First-principles data

rVV10 run on CsCdAuS2 (space group #67) finished: volume per atom = 29 Å³ per atom; vs experimental value: volume 27.93 Å³/atom (diffraction)
r²SCAN+rVV10 run on Fe3C-type Pd3Si finished: a = 5.784 Å, unit cell dimension b = 7.533 Å, lattice parameter c = 5.264 Å; vs experimental value: a = 5.735, b = 7.555, c = 5.26 Å (diffraction, on the paper's own axes)